{"compound": "MgZnO2", "space_group": "I41/amd", "system": "+0.5% uniaxial strain along [100]", "method": "DFT-PBEsol", "remark": "without LO-TO splitting", "highest optical phonon frequency at Γ [cm-1]": 495}
{"compound": "TiNbO4", "space_group": "P21", "method": "SevenNet-0 (machine-learned potential)", "remark": "without LO-TO splitting", "highest optical phonon frequency at Γ [cm-1]": 656}
{"compound": "Zr2SeTe3", "space_group": "P3m1", "method": "PBE+D3(BJ)", "remark": "without LO-TO splitting", "highest optical phonon frequency at Γ [cm-1]": 233}
{"compound": "GeSb2SeTe3", "space_group": "Imm2", "method": "PET-OMat-S (machine-learned potential)", "remark": "without LO-TO splitting", "highest optical phonon frequency at Γ [cm-1]": 210}
{"compound": "wurtzite InSb", "space_group": "P63mc", "method": "DFT-PBEsol", "remark": "without LO-TO splitting", "highest optical phonon frequency at Γ [cm-1]": 175, "experiment": "InSb (zincblende, F-43m): highest zone-centre phonon = 179.6 cm⁻¹ (300 K, polarized micro-Raman)"}
{"compound": "HfSSe", "space_group": "C2/m", "system": "+1.5% shear strain between [010] and [001]", "method": "PET-OMAD-S+D3(BJ) (machine-learned potential)", "remark": "without LO-TO splitting", "highest optical phonon frequency at Γ [cm-1]": 307}
{"compound": "AlB2-type MgB2", "space_group": "P6/mmm", "system": "+4.5% uniaxial strain along [1-100], other dimensions held", "method": "DFT-r2SCAN", "remark": "without LO-TO splitting", "highest optical phonon frequency at Γ [cm-1]": 694}
{"compound": "Li6CuZn", "space_group": "P-6m2", "method": "DFT (LDA)", "remark": "without LO-TO splitting", "highest optical phonon frequency at Γ [cm-1]": 481}
{"compound": "SrPd2Ga2", "space_group": "I4/mmm", "method": "DFT-PBE", "remark": "without LO-TO splitting", "highest optical phonon frequency at Γ [cm-1]": 194}
{"compound": "Co3PdSi8", "space_group": "C2/m", "method": "PET-OMat-S (machine-learned potential)", "remark": "without LO-TO splitting", "highest optical phonon frequency at Γ [cm-1]": 390}
{"compound": "CrSe2", "space_group": "P63/mmc", "system": "+1% biaxial strain in the (0001) plane", "method": "DFT (LDA)", "remark": "without LO-TO splitting", "highest optical phonon frequency at Γ [cm-1]": 411}
{"compound": "Ta2Nb3N5", "space_group": "P-6m2", "system": "(0001) plane strained biaxially by -0.75%", "method": "DFT-r2SCAN", "remark": "without LO-TO splitting", "highest optical phonon frequency at Γ [cm-1]": 638}
{"compound": "Pb2SnHgTe4", "space_group": "P4/mmm", "method": "DFT-PBEsol", "remark": "without LO-TO splitting", "highest optical phonon frequency at Γ [cm-1]": 116}
{"compound": "NbWSi", "space_group": "P-62m", "method": "WC", "remark": "without LO-TO splitting", "highest optical phonon frequency at Γ [cm-1]": 482}
{"compound": "L12 Fe3Pt", "space_group": "Pm-3m", "system": "+2% biaxial strain in the (001) plane, other dimensions held", "method": "CHGNet 0.3.0 (machine-learned potential)", "remark": "without LO-TO splitting", "highest optical phonon frequency at Γ [cm-1]": 118}
{"compound": "SrPtSb", "space_group": "P-6m2", "system": "at the lattice parameters of BaPtSb", "method": "DFT-PBEsol", "remark": "without LO-TO splitting", "highest optical phonon frequency at Γ [cm-1]": 178}
{"compound": "TaNbRu2", "space_group": "P4/mmm", "method": "DFT-PBEsol", "remark": "without LO-TO splitting", "highest optical phonon frequency at Γ [cm-1]": 204}
{"compound": "HfSnS2Se2", "space_group": "P2/m", "method": "PBE+D3(BJ)", "remark": "without LO-TO splitting", "highest optical phonon frequency at Γ [cm-1]": 303}
{"compound": "germanium carbide (GeC)", "space_group": "P63/mmc", "system": "0.5 GPa", "method": "r²SCAN+D3(BJ)", "remark": "without LO-TO splitting", "highest optical phonon frequency at Γ [cm-1]": 873}
{"compound": "tin ditelluride (SnTe2)", "system": "sheet", "method": "SevenNet-0 (machine-learned potential)", "remark": "without LO-TO splitting", "highest optical phonon frequency at Γ [cm-1]": 133}
{"compound": "HfMoN2", "space_group": "P-3m1", "method": "PET-OMAD-S (machine-learned potential)", "remark": "without LO-TO splitting", "highest optical phonon frequency at Γ [cm-1]": 536}
{"compound": "CdZnO2", "space_group": "P-4m2", "system": "-2.4% biaxial strain in the (001) plane", "method": "DFT (LDA)", "remark": "without LO-TO splitting", "highest optical phonon frequency at Γ [cm-1]": 546}
{"compound": "hexagonal lanthanum sesquioxide", "space_group": "P-3m1", "method": "DFT-PBE", "remark": "without LO-TO splitting", "highest optical phonon frequency at Γ [cm-1]": 427, "experiment": "highest zone-centre phonon = 408 cm⁻¹ (single crystal, Raman spectroscopy)"}
{"compound": "SnSi3O8", "space_group": "R3m", "method": "rigid-ion Morse (force field)", "remark": "without LO-TO splitting", "highest optical phonon frequency at Γ [cm-1]": 1134}
{"compound": "GeSi5", "space_group": "P3m1", "system": "(0001) plane strained biaxially by +0.75%", "method": "Tersoff (force field)", "remark": "without LO-TO splitting", "highest optical phonon frequency at Γ [cm-1]": 519}
{"compound": "B2 IrAl", "method": "DFT-r2SCAN", "remark": "without LO-TO splitting", "highest optical phonon frequency at Γ [cm-1]": 297}
{"compound": "LaTaO4", "space_group": "P2/c", "system": "+1% uniaxial strain along [001], other dimensions held", "method": "DFT-r2SCAN", "remark": "without LO-TO splitting", "highest optical phonon frequency at Γ [cm-1]": 789, "experiment": "unstrained LaTaO4 (P21/c): highest zone-centre phonon = 832 cm⁻¹ (polycrystal, 97.5% dense, infrared reflectivity fit)"}
{"compound": "Cd4ZnTe5", "space_group": "Cm", "method": "MACE-MPA-0 (machine-learned potential)", "remark": "without LO-TO splitting", "highest optical phonon frequency at Γ [cm-1]": 159}
{"compound": "GeSi7", "space_group": "Cm", "method": "GFN1-xTB (tight binding)", "remark": "without LO-TO splitting", "highest optical phonon frequency at Γ [cm-1]": 442}
{"compound": "bismuth tellurium iodide (BiTeI)", "system": "sheet, strained +2% along both in-plane axes", "method": "DFT-r2SCAN", "remark": "without LO-TO splitting", "highest optical phonon frequency at Γ [cm-1]": 147}
{"compound": "MgPbS2", "space_group": "Pmmn", "system": "+1% strain applied along the [100] axis", "method": "DFT-PBEsol", "remark": "without LO-TO splitting", "highest optical phonon frequency at Γ [cm-1]": 269}
{"compound": "MgH4ZnO4", "space_group": "P2/m", "method": "MACE-MPA-0+D3(BJ) (machine-learned potential)", "remark": "without LO-TO splitting", "highest optical phonon frequency at Γ [cm-1]": 3736}